DFT results

Crystal; Symmetry; Case; Method; Remark; Result; observed
RuPt3Ni4Si8; Pm; -; PET-OMat-S (machine-learned potential); -; bulk elastic modulus 171 GPa; -
GePb2C2Sn; P3m1; -; PET-MAD-S 1.6 (machine-learned potential); without LO-TO splitting; highest-frequency Γ mode without LO–TO splitting 540 cm-1; -
Sc2Ge2Te5; P-3m1; P-3m1 ordering, 43% unlike pairs; PET-OMAD-S (machine-learned potential); doubtful: it includes the strain energy of another functional's geometry; energy measured from that of the P-3m1 ordering with an unlike-pair fraction of 29% 1.546 meV per atom; -
TiMoSeS; P3m1; -; LDA; -; volume 14.9 Å^3/atom; -
La2FeNiO6; P2_1/c; -; PBE+U; -; net spin moment 0.60 Bohr magnetons per atom; -
In2S2Te; I4_1md; -; SevenNet-0 (machine-learned potential); -; "elastic constant C44 8.92 GPa; Poisson's ratio (Hill) 0.244; isotropic aggregate VP 2.489 km s⁻¹; transverse acoustic velocity vT in polycrystalline form 1.448 km s⁻¹; elastic Debye temperature θD 147.2 K"; -
Cd2STe; P3m1; biaxial ε∥ = +3%, (0001) plane; Stillinger-Weber (force field); -; lowest zone-centre optic mode frequency (negative when imaginary) 71.22 cm-1; -
GaAl2P3; P3m1; -; PBE+D3(BJ); -; calculated minimum direct band gap 2.149 eV; -
Cs2PbCl3I3; R3m; -; PBEsol; -; volume 38.8 Å^3/atom; -
Fe2CoNi; P4/mmm; biaxial ε∥ = +1%, (001) plane; PET-OMat-S (machine-learned potential); -; "strain energy per atom 1.554 meV per atom; mean biaxial stress (tension positive) 2.233 GPa"; -
Ga3AlN4; Pm; biaxial ε∥ = -0.75%, (001) plane; PBE+D3(BJ); -; electron effective mass 0.21 mₑ; -
WMoSe4; -; sheet; HSE06; -; IP 5.43 eV; -
In3Ga2AlSb6; P3m1; -; PBE; -; enthalpy of formation -0.12 eV/atom; -
ErMn2C2; C2/c; -; PBE; -; enthalpy of formation -0.07 eV/atom; -
GeO2; Fm-3m; -; r2SCAN; doubtful: it includes the strain energy of another functional's geometry; enthalpy of formation -1.10 eV/atom; GeO2 (phase not stated): formation enthalpy -580 kJ/mol (298 K)
19H-SiC; -; biaxial ε∥ = +2.4%, (0001) plane; r2SCAN; -; electron effective mass 0.39 mₑ; unstrained SiC (phase not stated): electron mass 0.6 m_e (mean value)
Na4SeSO8; F222; -3.6% uniaxial strain along [100]; r2SCAN+D3(BJ); -; electron effective mass 0.65 mₑ; -
TiNbCo4; R-3m; -; LAK; -; N(E) within ~0.4 eV of EF 1.279 states/eV per atom; -
TaVN2; P3m1; -; TPSS; -; "N(E) within ~0.2 eV of EF 0.402 states/eV per atom; mean Fermi velocity ⟨vF⟩ 2.605 10⁵ m/s"; -
CdB4Ge; Pmmm; -; r2SCAN; -; enthalpy of formation 0.59 eV/atom; -
PTaO4; Cmmm; -; MACE-MPA-0 (machine-learned potential); -; enthalpy of formation -2.02 eV/atom; -
B2 CoAl; Pm-3m; biaxial ε∥ = -2%, (001) plane; EAM (force field); -; lowest zone-centre optic mode frequency (negative when imaginary) 241.1 cm-1; -
wurtzite InAs; P6_3mc; biaxial ε∥ = +1%, (0001) plane; WC; -; calculated bandgap 0.00 eV; InAs (wurtzite, P63mc): band gap 0.48 eV (nanostructure, 10 K, polarized photocurrent spectroscopy)
VFeO3; R32; -; PBE; doubtful: it includes the strain energy of another functional's geometry; enthalpy of formation -1.77 eV/atom; -